We ran GGA-PBEsol on Hf2W (space group Cmmm, No. 65) (under uniaxial strain of -1.2% in the [010] direction) and found that its volume is 18.9 Å³ per atom. When TaW4Ti3 (space group Cmmm, No. 65) is calculated with EAM (force field), the volume is 16.8 Å³ per atom. When ThO2 (space group Fm-3m) (+2% biaxial strain in the (001) plane, other dimensions held) is calculated with r²SCAN (remark: doubtful), the hole mass (harmonic mean over directions) is 1.298 m_e. We ran r²SCAN on ZnCd2WN4 (space group Pc, No. 7) (+1.5% (001) biaxial strain) and found that its lattice constant a is 5.697 Å, its lattice constant b is 5.972 Å, its lattice constant c is 8.839 Å, its density is 7.595 g/cm³, its mean distance to the nearest neighbour is 1.997 Å and its shortest distance from W to its first shell of neighbours is 1.871 Å. We ran GGA-PBE on PbNdZnTaO6 (space group F-43m, No. 216) and found that its net magnetic moment is 0.30 μB per atom. We ran GGA-PBEsol on ordered Sc0.8In0.2N (space group Immm, No. 71) and found that its longest distance from N to its first shell of neighbours is 2.321 Å. When ordered Hf0.25Zr0.25Ti0.5Si2 (space group Amm2, No. 38) (-1% (001) biaxial strain) is calculated with GGA-PBEsol, the volume is 14.8 Å³ per atom. We ran r²SCAN on CaZnO2 (space group R3m, No. 160) (R3m-ordered, unlike-pair fraction 38%) and found that its density is 4.937 g/cm³, its mean distance to the nearest neighbour is 2.238 Å, its lattice constant a is 3.225 Å and its lattice constant c is 61.60 Å. We ran GGA-PBEsol on HfMo3N4 (space group Cmmm, No. 65) (remark: doubtful: it includes the strain energy of another functional's geometry) and found that its formation energy is -0.68 eV per atom. We ran PET-OMAD-S (machine-learned potential) on La2ScGa9 (space group P-3m1, No. 164) and found that its lowest optical phonon at the zone centre (negative if imaginary) is 56.16 cm⁻¹. When FeCo2Pt4 (space group R-3m, No. 166) is calculated with GGA-PBEsol, the density is 16.76 g/cm³, the mean distance to the nearest neighbour is 2.606 Å, the lattice constant a is 2.689 Å, the lattice constant c is 45.31 Å and the mean distance from the Pt site to its 12 nearest neighbours is 2.687 Å. We ran GGA-PBE on LiScZr2 (space group Pmm2, No. 25) (pressure: 6 GPa) and found that its computed band gap is 0.00 eV. We ran PBE+U on K2TaBiO6 (space group Fm-3m, No. 225) and found that its lowest optical phonon at the zone centre (negative if imaginary) is -113.7 cm⁻¹. When LiGaSe2 (space group R3m) is calculated with SevenNet-0 (machine-learned potential) (remark: without LO-TO splitting), the highest zone-center phonon frequency is 350 cm⁻¹. We ran GGA-PBEsol on MnP-type PdGe and found that its lattice constant a is 5.708 Å, its lattice constant b is 3.579 Å, its lattice constant c is 6.199 Å, its density is 9.389 g/cm³, its mean distance to the nearest neighbour is 2.484 Å and its shortest distance from Pd to its first shell of neighbours is 2.484 Å. When it is measured, a = 5.8, b = 3.5 Å (powder, X-ray diffraction, on the paper's own axes). We ran MACE-MPA-0 (machine-learned potential) on GeSi13 (space group Cm) (-3% biaxial strain in the (001) plane) and found that its volume is 19.9 Å³ per atom. We ran r²SCAN on Sc5Al2P7 (space group C2/m, No. 12) (+1% (010) biaxial strain) and found that its longest distance from P to its first shell of neighbours is 2.719 Å and its strain normal to the (010) plane is -0.429 %. When Sn2HfRuO6 (space group I4/m, No. 87) is calculated with DFT-LDA, the net magnetic moment is 0.17 μB per atom. We ran DFT-LDA on ilmenite-type ZnSiO3 (space group R-3) and found that its hole mass (harmonic mean over directions) is 2.093 m_e. We ran LAK on HfZrNbN3 (space group Imm2, No. 44) (under uniaxial strain of +1% in the [100] direction) and found that its density of states within about 0.2 eV of the Fermi level is 0.301 states/eV per atom. We ran EAM (force field) on hexagonal close-packed Pt and found that its lowest optical phonon at the zone centre (negative if imaginary) is 63.60 cm⁻¹. We ran PBE0@PBE on an ultrathin sheet of ordered In0.5Ga0.5S (constrained to the InGaSe2 lattice) and found that its computed smallest direct gap is 2.638 eV. When 4H-Ge (space group P6_3/mmc, No. 194) (pressure: 8 GPa) is calculated with GFN1-xTB (tight binding), the enthalpy relative to the diamond structure is 5.440 meV/atom. When Li3Zn (space group I4/mmm, No. 139) is calculated with GGA-PBE, the formation energy is -0.10 eV per atom. We ran r²SCAN on In3Ga3PAs5 (space group Pmm2, No. 25) (under uniaxial strain of +1.5% in the [001] direction) and found that its longest distance from Ga to its first shell of neighbours is 2.496 Å and its mean transverse strain is -0.491 %. When Pt4B3 (space group C2/c, No. 15) is calculated with PET-OMat-S (machine-learned potential), the volume is 12.3 Å³ per atom. When ordered MoSe0.75Te1.25 (space group Pm, No. 6) (-2% (001) biaxial strain) is calculated with PBE+D2 (remark: doubtful), the mean electron effective mass is 0.46 electron masses. We ran GGA-PBE on K2Fe5Sn3 (space group I4/mmm, No. 139) and found that its net magnetic moment is 1.13 μB per atom. We ran r²SCAN on TiMoN2 (space group Pmm2, No. 25) (remark: doubtful) and found that its density of states within about 0.2 eV of the Fermi level is 0.049 states/eV per atom. When ordered Cd0.2Zn0.8Se0.2Te0.8 (space group R-3m, No. 166) is calculated with GGA-PBEsol (remark: doubtful), the density of states within about 0.2 eV of the Fermi level is 0.361 states/eV per atom. We ran PBE+D3(BJ) on TaW2MoS8 (space group Pmm2, No. 25) and found that its volume is 17.7 Å³ per atom. When Bi2Te2S (space group R-3m, No. 166) is calculated with PBE+D3(BJ), the formation energy is -0.33 eV per atom.